First-principles data

According to SOGGA11, CaBiO2I in I4mm has a calculated lowest direct band-gap energy E_dir of 2.946 eV.

According to r2SCAN+D3(BJ)-ATM, Cd2Zn5Se7 in R3m (on the lattice of Cd2Zn5S7) has a calculated lowest direct band-gap energy E_dir of 1.697 eV.

According to HSE06, RbNaTa2O6 in Fm-3m (on the lattice of KNaTa2O6) has a calculated lowest direct band-gap energy E_dir of 3.586 eV.

Experiment gives unstrained BaAl2O4 (P63) a band gap of 5.8 eV (approximate). According to DD-RSH-CAM, barium monoaluminate in Ama2, no. 40 (+2% (001) biaxial strain) has a calculated lowest direct band-gap energy E_dir of 7.724 eV.

At the LDA level, BiCdMgK3O6 in C2, no. 5 (using the K3MgCoBiO6 cell parameters) shows a calculated lowest direct band-gap energy E_dir of 1.669 eV.

According to r2SCAN, KRbTeSe in P3m1 has a calculated lowest direct band-gap energy E_dir of 1.273 eV.

At the PBEsol level, the barium strontium gold phosphide BaSrAuP in F-43m, no. 216 shows a calculated lowest direct band-gap energy E_dir of 0.804 eV.

According to PBEsol, the strontium calcium sulfide SrCa3S4 in R-3m, no. 166 has a calculated lowest direct band-gap energy E_dir of 2.902 eV.

According to WC, the cesium zinc arsenide CsZnAs in P-6m2, no. 187 (remark: doubtful: the result may owe much to the strain of another method's geometry) has a calculated lowest direct band-gap energy E_dir of 0.251 eV.

According to HSE12s, the calcium beryllium silicide CaBeSi in F-43m, no. 216 has a calculated lowest direct band-gap energy E_dir of 1.874 eV and a hole effective mass m_h* harmonically averaged over directions of 0.426 m₀.

According to GW (G0W0 from HSE06), Li3AsSe3S in Cm has a calculated lowest direct band-gap energy E_dir of 3.494 eV.

According to TASK, the magnesium zinc oxide Mg3ZnO4 in P-6m2, no. 187 (3 GPa) has a calculated lowest direct band-gap energy E_dir of 4.529 eV.

At the PBEsol level, the barium beryllium phosphide BaBe2P2 in I4/mmm, no. 139 (remark: doubtful: the gap is so narrow that the bands may be crossed or inverted) shows a calculated lowest direct band-gap energy E_dir of 0.144 eV.

As measured, unstrained NaBr (Fm-3m) has a band gap of 7.1 eV. At the r2SCAN level, rock-salt sodium bromide ([110], [001] shear strain component = +1.12%) shows a calculated lowest direct band-gap energy E_dir of 4.960 eV.

According to HSE06, the strontium tin selenide Sr2SnSe3 in P-3m1, no. 164 has a calculated lowest direct band-gap energy E_dir of 1.946 eV.

At the LDA level, the hafnium zirconium sulfide HfZrS4 in P2/m, no. 10 (-1.6% (001) biaxial strain) shows a calculated lowest direct band-gap energy E_dir of 0.840 eV.

According to HSE06, Al8P5Sb3 in Pm has a calculated lowest direct band-gap energy E_dir of 1.064 eV.

At the HSE06+D3 level, gold monosulfide in C2/m, no. 12 (-1.5% (100) biaxial strain) shows a calculated lowest direct band-gap energy E_dir of 2.294 eV, a total energy per atom referenced to zero strain of 2.848 meV atom⁻¹ and a half-trace of the in-plane stress tensor (compression negative) of -1.313 GPa.

According to PBEsol, Sc2In2AlN5 in R-3m (at 1.5 GPa) has a calculated lowest direct band-gap energy E_dir of 1.900 eV.

At the DSH level, scheelite-type barium tungstate (-3% (001) biaxial strain) shows a calculated lowest direct band-gap energy E_dir of 8.224 eV.

At the DD-RSH-CAM level, the beryllium zinc oxide BeZnO2 in I-42d, no. 122 shows a calculated lowest direct band-gap energy E_dir of 6.247 eV.

According to r2SCAN, Pb3O4 in Pbam (+1.5% uniaxial strain along [010]) has a calculated lowest direct band-gap energy E_dir of 1.910 eV.

Experiment gives VS4 (C2/c) a band gap of 1.0 eV (approximate). At the GW (G0W0 from HSE06) level, patronite vanadium tetrasulfide in C2/c, no. 15 shows a calculated lowest direct band-gap energy E_dir of 2.035 eV.

At the mTASK level, the gallium tin selenide GaSnSe3 in P-31m, no. 162 (+1.5% (0001) biaxial strain) shows a calculated lowest direct band-gap energy E_dir of 1.260 eV.

At the BEEF-vdW level, Cu2CdSiS2Te2 in C2 (-1% uniaxial strain along [001]) shows a calculated lowest direct band-gap energy E_dir of 0.571 eV.

According to r2SCAN+D3(BJ)-ATM, Sn2ZrS3Se3 in P3m1, no. 156 (-0.5% (0001) biaxial strain) has a calculated lowest direct band-gap energy E_dir of 1.160 eV.

At the HSE06 level, BeCuGaTe3 in Cm shows a calculated lowest direct band-gap energy E_dir of 1.530 eV.

In experiments on unstrained SnSe2 (P-3m1), the smallest direct gap is 1.62 eV (optical measurement). At the SCAN0 level, 1T-SnSe2 in P-3m1 (+3.38% shear strain between [11-20] and [0001]) shows a calculated lowest direct band-gap energy E_dir of 2.786 eV.

According to HSE06, enargite-type copper thiophosphate (+0.8% (001) biaxial strain) has a calculated lowest direct band-gap energy E_dir of 2.337 eV.

In the lab, BaZr0.5Sn0.5O3 (alloy, Pm-3m) shows a band gap of 4.2 eV (UV-vis diffuse reflectance at room temperature). According to PBE0-1/3, the barium zirconium tin oxide Ba2ZrSnO6 in Fm-3m, no. 225 has a calculated lowest direct band-gap energy E_dir of 7.488 eV.

At the HSE06 level, the barium gold phosphide Ba2AuP in Fm-3m, no. 225 shows a calculated lowest direct band-gap energy E_dir of 1.325 eV.

According to HSE06, the silver cadmium indium oxide AgCd2InO4 in I-42m, no. 121 has a calculated lowest direct band-gap energy E_dir of 0.788 eV and a hole effective mass m_h* harmonically averaged over directions of 0.656 m₀.